{"formula": "As2BiMg4O12Sb", "sg": "Amm2, #38", "xc": "r²SCAN+D4", "mean atomic volume [A^3/atom]": 12.8}
{"formula": "Cl2HK", "sg": "C2/c, #15", "xc": "r²SCAN+D3(BJ)-ATM", "mean atomic volume [A^3/atom]": 25.9}
{"formula": "IrNiW2", "sg": "P4/mmm, #123", "xc": "DFT (LDA)", "mean atomic volume [A^3/atom]": 13.6}
{"formula": "CrFe4Ni", "sg": "F-43m, #216", "xc": "DFT-PBEsol", "remark": "doubtful", "mean atomic volume [A^3/atom]": 11.1}
{"formula": "Cu4V3", "sg": "P6/mmm, #191", "xc": "DFT-PBEsol", "mean atomic volume [A^3/atom]": 12.4}
{"formula": "ordered LaAlSe0.5S1.5", "sg": "Pm, #6", "xc": "DFT-PBEsol", "mean atomic volume [A^3/atom]": 21.3}
{"formula": "Br6PdPt", "sg": "R-3, #148", "xc": "SG4", "mean atomic volume [A^3/atom]": 24.3}
{"formula": "IrMn2Rh3Ta2", "sg": "Fmmm, #69", "xc": "PET-OMat-S (machine-learned potential)", "mean atomic volume [A^3/atom]": 14.6}
{"formula": "Cd2CuPt3", "sg": "P-3m1, #164", "xc": "HISS", "mean atomic volume [A^3/atom]": 15.9}
{"formula": "Ir2NiPt", "sg": "I-4m2, #119", "xc": "PET-OMat-S (machine-learned potential)", "mean atomic volume [A^3/atom]": 13.9}
{"formula": "Pd", "sg": "Fm-3m, #225", "case": "(111) plane strained biaxially by -1.5%", "xc": "PET-MAD-S 1.6 (machine-learned potential)", "mean atomic volume [A^3/atom]": 14.7, "expt.": "unstrained Pd (Fm-3m): volume = 14.71 Å³/atom (diffraction)"}
{"formula": "Ge5Pb", "sg": "P3m1, #156", "xc": "PET-OMat-S (machine-learned potential)", "mean atomic volume [A^3/atom]": 27.1}
{"formula": "Pt3W", "sg": "Pm-3m, #221", "xc": "rev-vdW-DF2", "mean atomic volume [A^3/atom]": 15.4}
{"formula": "BaIrRhSi2", "sg": "I-4m2, #119", "xc": "DFT (LDA)", "mean atomic volume [A^3/atom]": 19.3}
{"formula": "C3Ca3Se", "sg": "Cmmm, #65", "xc": "SevenNet-l3i5 (machine-learned potential)", "mean atomic volume [A^3/atom]": 21.1}
{"formula": "Cd2SnTe5Zn2", "sg": "R3m, #160", "xc": "DFT (r2SCAN)", "mean atomic volume [A^3/atom]": 34.2}